Benchmark for half-Heusler TmNiBi

Lattice constant a. Calculations give 6.393 Å with DFT (PBEsol). Measurements give 6.371 Å (polycrystal, powder X-ray diffraction).